compound & symmetry & case & theory & remark & result & expt. \\
\hline
TiZnB & P$\bar{3}$m1 & - & HISS & - & calculated band gap 0.00 eV & - \\
27R-SiC & R3m & +2% uniaxial strain along [0001] & PET-OMat-S (machine-learned potential) & - & average volume per atom 10.7 Å³/atom & unstrained SiC (27-layer polytype, R3m): volume 10.34 Å³/atom (diffraction) \\
Cd$_4$SnS$_5$ & I4/mmm & - & DFT-PBEsol & - & density of states within about 0.2 eV of the Fermi energy 0.128 states/eV per atom; Hill-averaged shear modulus G$_H$ 33.22 GPa; aggregate Young's modulus Y (VRH) 87.10 GPa; c$_{11}$ 113.2 GPa; c$_{12}$ 66.45 GPa; c$_{13}$ 47.87 GPa & - \\
CaMgRh$_2$Ge$_2$ & P$\bar{3}$m1 & - & PET-OMat-S (machine-learned potential) & without LO-TO splitting & highest optical phonon frequency at Γ 318 cm⁻¹ & - \\
Pb5CdSe6 & C2/m & - & DFT-PBEsol & doubtful & average high-frequency dielectric constant 20.38; isotropically averaged refractive index n(λ → ∞) 4.514 & - \\
CaLa & P$\bar{6}$m2 & - & DFT-PBEsol & - & density of states within about 0.2 eV of the Fermi energy 1.525 states/eV per atom; mean carrier speed at the Fermi energy 2.450 10⁵ m/s; Drude plasma energy ħω_p averaged over directions 2.975 eV; basal-plane Drude plasma energy ħω_p 2.666 eV; ω$_p$ ∥ c 3.513 eV; ρ$_{0λ}$ averaged over transport directions 16.29 10⁻¹⁶ Ω m² & - \\
Pb$_2$SnZnTe$_4$ & Pm & - & TASK & - & calculated band gap 1.65 eV & - \\
BeZnCd$_2$S$_2$Se$_2$ & Pm & - & PET-OMAD-S (machine-learned potential) & - & formation energy per atom -0.70 eV per atom & - \\
GaAl3As3Sb & P3m1 & - & hybrid DFT (HSE06) & - & a-axis length 4.093 Å; unit cell dimension c 13.50 Å; density 4.217 g cm⁻³; mean nearest-neighbour (NN) spacing 2.488 Å; shortest center-to-vertex distance in the Sb coordination polyhedron 2.584 Å; longest Sb bond length in the first coordination shell 2.662 Å & - \\
HfZr2Ga3Al6 & Fmmm & - & DFT (LDA) & doubtful: it includes the strain energy of another functional's geometry & mixing enthalpy with respect to I4/mmm HfGaAl$_2$ and I4/mmm ZrGaAl$_2$ 0.168 meV atom⁻¹ & - \\
ScTiZr$_6$Cu$_4$ & I4mm & +2.4% biaxial strain in (001), no Poisson relaxation & BEEF-vdW & - & calculated band gap 0.00 eV & - \\
rubidium bisulfide & P2$_1$/m & +1.5% biaxial strain in (010), no Poisson relaxation & r²SCAN+D3(BJ)-ATM & - & static dielectric constant κ 5.9 & - \\
Pb2ZnO2BrCl & Cm & - & r²SCAN+rVV10 & - & formation energy per atom -1.45 eV per atom & - \\
BaSrPdGa & R3m & at 2 GPa & PET-OMAD-S (machine-learned potential) & - & average volume per atom 31.6 Å³/atom & - \\
orthorhombic ruthenium diboride & - & -1% isotropic strain within the (100) plane & HISS & - & lowest Γ-point phonon frequency excluding acoustic modes (imaginary reported as negative) 166.7 cm⁻¹ & - \\
Ga$_4$NAs$_2$Sb & I$\bar{4}$2m & - & DFT-PBEsol & - & Hill-averaged shear modulus G$_H$ 46.06 GPa; aggregate Young's modulus Y (VRH) 116.1 GPa; c$_{11}$ 124.4 GPa; c$_{12}$ 58.14 GPa; c$_{13}$ 61.13 GPa & - \\
YNiSi2 & Amm2 & - & PET-OMat-S (machine-learned potential) & - & formation energy per atom -0.44 eV per atom & - \\
CuIn5S4Se4 & P-42m & - & hybrid DFT (HSE06) & - & calculated band gap 1.21 eV & CuIn5S4Se4 (phase not stated): band gap 1.3 eV (film, spray pyrolysis) \\
MgZrCuAg & F-43m & - & mBEEF & - & calculated band gap 0.00 eV & - \\
TiNbMoIr & F$\bar{4}$3m & - & SevenNet-l3i5 (machine-learned potential) & - & average volume per atom 16.2 Å³/atom & - \\
Ga4AlPAs4 & R3m & -0.75% biaxial strain in the (0001) plane & GFN1-xTB (tight binding) & - & strain energy per atom 1.048 meV atom⁻¹; avg. in-plane stress (+ = tension) -0.978 GPa & - \\
CdZn$_2$S$_2$Se & C222 & +1.5% isotropic strain within the (001) plane & PET-MAD-S 1.6 (machine-learned potential) & - & strain energy per atom 3.055 meV atom⁻¹; avg. in-plane stress (+ = tension) 1.602 GPa & - \\
InGa$_3$Al$_4$As$_8$ & R3m & - & DFT (r2SCAN) & - & directionally averaged hole effective mass (harmonic mean) 0.285 m_e; Hill-averaged shear modulus G$_H$ 42.97 GPa; aggregate Young's modulus Y (VRH) 107.4 GPa; c$_{11}$ 136.4 GPa; c$_{12}$ 42.80 GPa & - \\
tetragonal platinous sulfide & - & strained +0.75% in shear between [110] and [001] & revPBE0 & - & calculated band gap 2.39 eV & unstrained PtS (P42/mmc): band gap 1.4 eV (powder, diffuse reflectance) \\